{"formula": "MgBeO2", "sg": "P3m1", "case": "+0.5% uniaxial strain along [1-100]", "xc": "GW (G0W0@PBE)", "calculated direct band gap [eV]": 6.986}
{"formula": "Al2PAs", "sg": "P-4m2", "case": "P-4m2 order with 67% unlike pairs", "xc": "DFT-PBEsol", "calculated electronic band gap [eV]": 1.13}
{"formula": "zinc blende aluminum arsenide", "sg": "F-43m", "case": "-1.2% uniaxial strain along [001]", "xc": "DFT-PBE", "volume [Å^3/atom]": 23.4, "lab value": "unstrained AlAs (F-43m): volume 22.67 Å³/atom (diffraction)"}
{"formula": "CoNi2B3", "sg": "C2/m", "xc": "PET-OMat-S (machine-learned potential)", "formation energy per atom [eV per atom]": -0.27}
{"formula": "Sr2ScNbO6", "sg": "Amm2", "xc": "DFT (LDA)", "remark": "doubtful", "reciprocal of the direction-averaged inverse hole effective mass [m_e]": 1.536}
{"formula": "W2MoGe2Si4", "sg": "Cm", "case": "-1.5% uniaxial strain along [010]", "xc": "DFT-PBEsol", "calculated electronic band gap [eV]": 0.00}
{"formula": "CaCu5", "sg": "P6/mmm", "case": "+1.5% biaxial strain in the (0001) plane", "xc": "DFT-PBEsol", "N(E) within ~0.2 eV of E_F [states/eV per atom]": 0.422, "average in-plane stress (tensile positive) [GPa]": 1.807}
{"formula": "zinc germanium nitride", "sg": "P2_1/c", "xc": "DFT-r2SCAN", "remark": "doubtful: it includes the strain energy of another functional's geometry", "E − E(Pna21) [meV/atom]": 80.65}
{"formula": "HfMn2", "sg": "P6_3/mmc", "case": "+1% biaxial strain in the (11-20) plane", "xc": "DFT (LDA)", "out-of-plane strain ε_⊥ for the (11-20) orientation [%]": -1.310}
{"formula": "27R-SiC", "sg": "R3m", "case": "+2.4% uniaxial strain along [1-100]", "xc": "DFT-PBEsol", "mean ε_trans [%]": -0.343}
{"formula": "CdHg2Zn2S5", "sg": "Imm2", "case": "+1.5% biaxial strain in the (010) plane", "xc": "Stillinger-Weber (force field)", "volume [Å^3/atom]": 23.3}
{"formula": "arsenic selenide", "case": "2D slab, -1.6% uniaxial strain along a shortest lattice vector", "xc": "DFT (LDA)", "ionization potential [eV]": 5.35}
{"formula": "baddeleyite-type TaNO", "xc": "DFT (LDA)", "remark": "doubtful: it includes the strain energy of another functional's geometry", "formation energy per atom [eV per atom]": -2.51}
{"formula": "BaPbZr2O6", "sg": "Pmm2", "xc": "DFT-PBE", "effective mass of electrons [m_e]": 0.69}
{"formula": "hexagonal sodium bismuthide", "sg": "P6_3/mmc", "xc": "DFT-PBEsol", "volume [Å^3/atom]": 30.7}
{"formula": "2H-chromium diselenide", "case": "+2% biaxial strain in the (0001) plane", "xc": "rev-vdW-DF2", "energy relative to the unstrained structure [meV/atom]": 9.010, "average in-plane stress (tensile positive) [GPa]": 3.789}
{"formula": "SnGe", "sg": "F-43m", "case": "-0.5% biaxial strain in the (110) plane", "xc": "PET-OMat-S (machine-learned potential)", "volume [Å^3/atom]": 29.8}
{"formula": "Sn2SeH2", "sg": "C2/m", "xc": "DFT (LDA)", "remark": "without LO-TO splitting", "highest phonon wavenumber at q = 0 (without LO–TO splitting) [cm-1]": 1248}
{"formula": "BaReO3", "sg": "Pm-3m", "case": "+0.5% biaxial strain in the (111) plane", "xc": "DFT-PBE", "a [Å]": 4.055, "volumetric mass density [g cm⁻³]": 9.256, "mean nearest-neighbour (NN) spacing [Å]": 2.193, "shortest center-to-vertex distance in the Re coordination polyhedron [Å]": 2.027, "d_max from Re to its first coordination shell [Å]": 2.027, "out-of-plane strain ε_⊥ for the (111) orientation [%]": -0.452}
{"formula": "ScGaAl2O6", "sg": "R3", "case": "R3 order with 50% unlike pairs", "xc": "DFT-PBE", "reciprocal of the direction-averaged inverse hole effective mass [m_e]": 2.250}
{"formula": "WMoS2Se2", "sg": "Pm", "case": "-3% biaxial strain in the (001) plane", "xc": "DFT-r2SCAN", "reciprocal of the direction-averaged inverse hole effective mass [m_e]": 0.965}
{"formula": "SnSi2", "sg": "P-3m1", "case": "on the lattice of GeSi2", "xc": "DFT-r2SCAN", "N(E) within ~0.2 eV of E_F [states/eV per atom]": 0.213}
{"formula": "Ag3In5", "sg": "Amm2", "xc": "DFT-PBEsol", "remark": "doubtful", "c lattice constant [Å]": 11.54}
{"formula": "BaCrSb2", "sg": "I4/mmm", "xc": "PET-OMat-S (machine-learned potential)", "formation energy per atom [eV per atom]": -0.38}
{"formula": "MgCuO2", "sg": "P4/nmm", "case": "on the lattice of MgSnO2", "xc": "DFT-PBE", "remark": "doubtful", "N(E) within ~0.2 eV of E_F [states/eV per atom]": 0.299}
{"formula": "Sr2ZrRuO6", "sg": "C2/m", "case": "-2.4% uniaxial strain along [001]", "xc": "SevenNet-0 (machine-learned potential)", "energy relative to the unstrained structure [meV/atom]": 4.181, "uniaxial stress σ (positive in tension) [GPa]": -4.077}
{"formula": "ScPbPBr2", "sg": "P-6m2", "xc": "DFT (LDA)", "remark": "without LO-TO splitting", "highest phonon wavenumber at q = 0 (without LO–TO splitting) [cm-1]": 406}
{"formula": "CaH2O2", "case": "sheet", "xc": "DFT-r2SCAN", "electron affinity [eV]": 0.76}
{"formula": "tetragonal zirconium oxysulfide", "sg": "P4/nmm", "case": "+0.75% biaxial strain in the (001) plane", "xc": "DFT-r2SCAN", "effective mass of electrons [m_e]": 0.45}
{"formula": "delta-tungsten mononitride", "case": "+2.4% biaxial strain in the (0001) plane", "xc": "DFT-PBE", "volume [Å^3/atom]": 10.7, "lab value": "unstrained WN (P-6m2): volume 10.23 Å³/atom (diffraction)"}
{"formula": "HZO", "sg": "Pc", "case": "+2% biaxial strain in the (100) plane", "xc": "DFT-r2SCAN", "effective mass of electrons [m_e]": 1.20}
{"formula": "NiAg", "sg": "R-3m", "case": "+1.5% uniaxial strain along [0001], other dimensions held", "xc": "EAM (force field)", "lowest ω_opt(Γ) (< 0 if imaginary) [cm-1]": 88.60}